{"formula": "Zn2RbCsP2", "sg": "P-3m1, #164", "xc": "vdW-DF", "formation energy [eV per atom]": -0.62}
{"formula": "MgCdZnO3", "sg": "Imm2", "xc": "DFT-r2SCAN", "formation energy [eV per atom]": -1.86}
{"formula": "InPdRuLi", "sg": "F-43m, #216", "xc": "PET-OMat-S (machine-learned potential)", "formation energy [eV per atom]": -0.11}
{"formula": "BaIn2O4", "sg": "P6322", "xc": "MACE-MPA-0 (machine-learned potential)", "formation energy [eV per atom]": -1.87}
{"formula": "SrEuIr4Ge4", "sg": "Cmmm", "xc": "DFT-HSE06", "formation energy [eV per atom]": -0.78}
{"formula": "Pd5CoGeSi2", "sg": "Amm2, #38", "xc": "DFT-PBEsol", "formation energy [eV per atom]": -0.60}
{"formula": "HgLiI3", "sg": "C2/m, #12", "xc": "HSE06+D3(BJ)", "formation energy [eV per atom]": -1.03}
{"formula": "MgSrBaAs2", "sg": "Cmc21, #36", "xc": "rev-vdW-DF2", "remark": "doubtful: it includes the strain energy of another functional's geometry", "formation energy [eV per atom]": -1.12}
{"formula": "Na2MgHfTe4", "sg": "P2/m", "xc": "DFT-PBEsol", "formation energy [eV per atom]": -0.86}
{"formula": "Ta2AlLuO8", "sg": "P2/m, #10", "xc": "MACE-MPA-0 (machine-learned potential)", "formation energy [eV per atom]": -3.21}
{"formula": "RuIrGe2", "sg": "Pmc21", "xc": "DFT-HSE06", "formation energy [eV per atom]": -0.44}
{"formula": "SnTiCa2O6", "sg": "Fm-3m, #225", "xc": "DFT-PBEsol", "formation energy [eV per atom]": -2.67}
{"formula": "Mo2YB6", "sg": "P6/mmm, #191", "xc": "optB86b-vdW", "formation energy [eV per atom]": -0.45}
{"formula": "Al3NiCoTi", "sg": "I4/mmm, #139", "xc": "DFT-r2SCAN", "formation energy [eV per atom]": -0.56}
{"formula": "Y2RuAl", "sg": "P4/mmm", "xc": "DFT-HSE06", "formation energy [eV per atom]": -0.52}
{"formula": "In2PbI6", "sg": "R3", "xc": "DFT (LDA)", "remark": "doubtful: it includes the strain energy of another functional's geometry", "formation energy [eV per atom]": -0.81}
{"formula": "SnHf2Pb3O9", "sg": "P3m1, #156", "xc": "DFT-r2SCAN", "formation energy [eV per atom]": -2.38}
{"formula": "HfZrSn2As2", "sg": "P4mm", "xc": "SevenNet-l3i5 (machine-learned potential)", "formation energy [eV per atom]": -0.61}
{"formula": "PdCs2Se2", "sg": "Immm, #71", "xc": "mBEEF", "formation energy [eV per atom]": -1.02}
{"formula": "ZrSn2O6", "sg": "P-31m", "xc": "DFT-r2SCAN", "formation energy [eV per atom]": -2.43}
{"formula": "MgAl2S4 (magnesium thioaluminate)", "sg": "P-42m, #111", "xc": "MACE-MPA-0 (machine-learned potential)", "formation energy [eV per atom]": -1.18}
{"formula": "Al4Ni3Fe", "sg": "P4/mmm, #123", "xc": "SCAN", "remark": "doubtful: it includes the strain energy of another functional's geometry", "formation energy [eV per atom]": -0.68}
{"formula": "Bi2Ag2SeTe3", "sg": "C2/m, #12", "xc": "MACE-MPA-0 (machine-learned potential)", "formation energy [eV per atom]": -0.18}
{"formula": "CuBSSe", "sg": "Cc, #9", "xc": "SevenNet-l3i5 (machine-learned potential)", "formation energy [eV per atom]": -0.24}
{"formula": "Pb2TeI2", "sg": "R-3m, #166", "xc": "DFT (LDA)", "formation energy [eV per atom]": -0.71}
{"formula": "Ga2Zn3", "sg": "P-3m1, #164", "xc": "PET-OMat-S (machine-learned potential)", "formation energy [eV per atom]": 0.10}
{"formula": "GaIn2BSb2P2", "sg": "Pmm2, #25", "xc": "DFT-r2SCAN", "formation energy [eV per atom]": 0.00}
{"formula": "TaZrP", "sg": "P-62m, #189", "xc": "DFT-r2SCAN", "formation energy [eV per atom]": -0.98}
{"formula": "MnAlSn", "sg": "I4mm", "xc": "BEEF-vdW", "formation energy [eV per atom]": 0.07}
{"formula": "SbAlB2P4", "sg": "Pm, #6", "xc": "DFT-HSE06", "remark": "doubtful: it includes the strain energy of another functional's geometry", "formation energy [eV per atom]": 0.09}
{"formula": "Ca3GeF2", "sg": "Cmcm, #63", "xc": "MS1", "formation energy [eV per atom]": -2.20}
{"formula": "Al2Pt", "sg": "I4/mcm", "expt.": "Al2Pt (Fm-3m): formation enthalpy = -252 kJ/mol, or -0.8706 eV/atom (quoted from the de Boer and Pretorius compilations)", "xc": "r2SCAN+rVV10", "formation energy [eV per atom]": -0.69}